{"compound": "Rb2PdH6", "space_group": "Fm-3m", "system": "+1.6% uniaxial strain along [110]", "method": "PBEsol", "energy relative to the unstrained cell [meV/atom]": 0.249, "uniaxial stress, positive in tension [GPa]": 0.298}
{"compound": "Rb2TlAsO4", "space_group": "Imm2", "method": "r2SCAN+D3(BJ)-ATM", "remark": "doubtful", "hole mass (harmonic mean over directions) [m_e]": 1.435}
{"compound": "hexagonal ordered Si₀.₅Sn₀.₅", "space_group": "P6₃mc", "system": "(0001) biaxial strain, ε∥ = -1.5%, ε⊥ = 0", "method": "HSE06", "mean distance to the nearest neighbour [Å]": 2.571, "shortest distance from Sn to its first shell of neighbours [Å]": 2.570, "longest distance from Sn to its first shell of neighbours [Å]": 2.597}
{"compound": "trigonal HfS₄Sn", "space_group": "P3m1", "system": "ε_biax = +1.5% in the (0001) plane", "method": "evGW0@r2SCAN", "theoretical band gap [eV]": 2.27}
{"compound": "orthorhombic BeS₃Zn₂", "space_group": "Imm2", "method": "vdW-DF3-opt2", "lowest optical phonon at the zone centre (negative if imaginary) [cm⁻¹]": 95.45}
{"compound": "KRb3AuICl2", "space_group": "Pm", "method": "r2SCAN+D3(BJ)-ATM", "volume [Å³/atom]": 38.8}
{"compound": "orthorhombic AgPS", "space_group": "Pnma", "system": "at a pressure of 4.5 GPa", "method": "HSE06", "theoretical band gap [eV]": 0.81}
{"compound": "rhombohedral AsIn₂N", "space_group": "R3m", "system": "lattice parameters set to In₂NP values", "method": "PBEsol", "density of states within about 0.2 eV of the Fermi level [states/eV per atom]": 0.167, "mean Fermi velocity [10⁵ m/s]": 3.863, "Drude plasma energy (mean over directions) [eV]": 2.056, "Drude plasma energy (in the basal plane) [eV]": 2.289, "Drude plasma energy (along c) [eV]": 1.485, "resistivity times mean free path, ρλ (mean over directions) [10⁻¹⁶ Ω m²]": 52.40}
{"compound": "tetragonal GeMn₂Ni", "space_group": "P4/mmm", "method": "r2SCAN+rVV10", "theoretical band gap [eV]": 0.00}
{"compound": "NbTi4Mo", "space_group": "P3m1", "method": "HSE06", "theoretical band gap [eV]": 0.00}
{"compound": "tetragonal At₃Ga₂", "space_group": "I4₁/amd", "system": "(110) biaxial strain, ε∥ = +1.5%, ε⊥ = 0", "method": "PBEsol", "energy relative to the unstrained cell [meV/atom]": 2.440, "mean in-plane stress, positive in tension [GPa]": 0.713}
{"compound": "Hf3TaN", "space_group": "Pm-3m", "method": "PET-OMAD-S (machine-learned potential)", "remark": "without LO-TO splitting", "top optical phonon [cm-1]": 545}
{"compound": "CuMnAs", "space_group": "P4/nmm", "system": "-1% biaxial strain in the (001) plane", "method": "MS-B86bl", "remark": "not the ground state", "theoretical band gap [eV]": 0.00}
{"compound": "monoclinic Ag₈Au₂InSb", "space_group": "C2/m", "system": "at a pressure of 10 GPa", "method": "HSE06", "remark": "doubtful", "density of states within about 0.4 eV of the Fermi level [states/eV per atom]": 0.195}
{"compound": "orthorhombic InPt₂Zn", "space_group": "Cmcm", "method": "r2SCAN+D3(BJ)+SOC", "density of states within about 0.2 eV of the Fermi level [states/eV per atom]": 0.243}
{"compound": "IrAuIn2", "space_group": "Fm-3m", "method": "PBEsol", "resistivity times mean free path, ρλ (mean over directions) [10⁻¹⁶ Ω m²]": 9.277}
{"compound": "tetragonal FeI₄Li", "space_group": "I4̄", "method": "PET-OMat-S (machine-learned potential)", "remark": "not the ground state", "shear modulus (Hill average) [GPa]": 2.24, "Young's modulus (Hill average) [GPa]": 5.50, "elastic constant C11 [GPa]": 5.18, "elastic constant C12 [GPa]": 0.86, "elastic constant C13 [GPa]": 3.38, "elastic constant C33 [GPa]": 8.31}
{"compound": "cubic barium hexafluorostannate", "space_group": "Fm3̄m", "method": "HSE06", "theoretical smallest direct gap [eV]": 8.181}
{"compound": "tetragonal BeCu₂SnTe₄", "space_group": "I4̄", "system": "under uniaxial strain of -0.8% in the [100] direction", "method": "PBEsol", "energy relative to the unstrained cell [meV/atom]": 0.242, "uniaxial stress, positive in tension [GPa]": -0.364}
{"compound": "hexagonal MoN₆Nb₅", "space_group": "P6̄m2", "method": "PBEsol", "volume [Å³/atom]": 10.3}
{"compound": "orthorhombic ordered In₀.₇₅Al₀.₂₅Sb₀.₂₅As₀.₇₅", "space_group": "Pmm2", "method": "PBEsol", "bulk modulus [GPa]": 54}
{"compound": "orthorhombic O₄P₄Se₃", "space_group": "Amm2", "method": "PBEsol", "density of states within about 0.4 eV of the Fermi level [states/eV per atom]": 0.273}
{"compound": "cubic Cl₂Hg₃Te₂", "space_group": "I2₁3", "method": "PBEsol", "volume [Å³/atom]": 29.0, "experimental value": "volume = 29.01 Å³/atom (diffraction)"}
{"compound": "Nb2Ru5Ir", "space_group": "Amm2", "method": "HSE06", "volume [Å³/atom]": 14.3}
{"compound": "tetragonal AgHgLiSiTe₄", "space_group": "I4̄", "method": "Hartree-Fock+SOC", "bulk modulus [GPa]": 29}
{"compound": "2H-tantalum disulphide", "method": "HSE06+D3(BJ)", "remark": "without LO-TO splitting", "top optical phonon [cm-1]": 422, "experimental value": "highest zone-centre phonon = 400 cm⁻¹ (2H, Raman spectroscopy)"}
{"compound": "orthorhombic AlLiMgO₃", "space_group": "Imm2", "method": "HSE06+BSE", "binding energy of the lowest direct exciton [eV]": 0.678, "energy of the lowest bright exciton [eV]": 6.414, "refractive index at 589 nm with excitons": 1.774}
{"compound": "tetragonal BiLaO₂Se", "space_group": "I4mm", "method": "r²SCAN", "static permittivity": 41.6}
{"compound": "La3Sn", "space_group": "Pm-3m", "method": "AM05", "energy of formation [eV/atom]": -0.51}
{"compound": "AcBr2I", "space_group": "Cmcm", "method": "WC", "theoretical smallest direct gap [eV]": 2.944}
{"compound": "monoclinic PdPt₃Si₂", "space_group": "Cm", "method": "r2SCAN+rVV10", "energy of formation [eV/atom]": -0.72}
{"compound": "cubic Ru₄Ti₃V", "space_group": "Im3̄m", "method": "PBEsol", "transverse speed of sound in a polycrystal [km/s]": 3.551, "elastic Debye temperature [K]": 491.7}